First-principles data

Sc2In3Al2N7 (space group R3m), +1.5% uniaxial strain along [0001]
functional: PBEsol
conduction-band effective mass: 0.50 mₑ

W3MoSe8 (space group No. 187), +3% strain along [11-20], no Poisson relaxation
functional: rev-vdW-DF2
remark: doubtful
conduction-band effective mass: 0.82 mₑ

cobalt (space group No. 229)
functional: PBE
mean atomic volume: 11.1 A^3/atom
observed: Co (Fm-3m): volume = 11.13 Å³/atom (diffraction)

Ga4PAs2Sb (space group No. 25)
functional: HSE06
calculated smallest direct gap: 1.124 eV

MoReS4 (space group Pm), -0.5% uniaxial strain along [100]
functional: PBE+D3(BJ)
electronic DOS in a window of about ±0.2 eV centered on the Fermi energy: 0.467 states/eV per atom
strain energy: 0.227 meV atom⁻¹
uniaxial stress (tension positive): -0.729 GPa

AuZnP3 (space group No. 12), ε_[100] = -3%, uniaxial
functional: PBEsol
maximum first-shell Au–neighbour separation r_max: 2.332 angstrom
average transverse strain: 0.954 %

MgCdZnTe3 (space group No. 156), under biaxial strain of +0.5% in the (0001) plane
functional: HSE06@PBE
calculated smallest direct gap: 1.669 eV

YSc2InN4 (space group No. 25), under biaxial strain of +0.8% in the (001) plane
functional: SevenNet-0 (machine-learned potential)
strain energy: 1.731 meV atom⁻¹
mean biaxial stress (tension positive): 2.718 GPa

AlGa4P3As2 (space group No. 160)
functional: AM05
mean atomic volume: 21.7 A^3/atom

half-Heusler TaFeSb (space group F-43m)
functional: PBEsol
lattice parameter a: 5.888 angstrom
density: 11.67 g/cc
nearest-neighbor distance averaged over all atoms: 2.550 angstrom
shortest center-to-vertex distance in the Ta coordination polyhedron: 2.550 angstrom
maximum first-shell Ta–neighbour separation r_max: 2.550 angstrom
observed: a = 5.938 Å (cubic half-Heusler, ceramic, powder XRD)

Ga3AsSb2 (space group Imm2), +2.4% biaxial strain in the (001) plane
functional: PBEsol
lattice parameter a: 4.333 angstrom
b: 12.97 angstrom
c-axis lattice parameter: 5.820 angstrom
density: 5.355 g/cc
nearest-neighbor distance averaged over all atoms: 2.550 angstrom
shortest center-to-vertex distance in the As coordination polyhedron: 2.488 angstrom

AuAl (space group No. 65)
functional: LDA
electronic DOS in a window of about ±0.2 eV centered on the Fermi energy: 0.209 states/eV per atom
average v_F: 12.83 10⁵ m/s

K2PbCdCl6 (space group No. 123)
functional: PBEsol
conduction-band effective mass: 0.39 mₑ

palladium silicide (space group No. 194), 3 GPa
functional: r2SCAN
mean atomic volume: 13.9 A^3/atom
observed: Pd2Si (P-62m) at ambient pressure: volume = 13.94 Å³/atom (diffraction)

WReO6 (space group No. 123), under biaxial strain of -1.5% in the (110) plane
functional: PBE
remark: doubtful
strain energy: 9.109 meV atom⁻¹

Pb2HfTiO6 (space group No. 38)
functional: LAK
hole conductivity effective mass (directional harmonic mean): 0.581 mₑ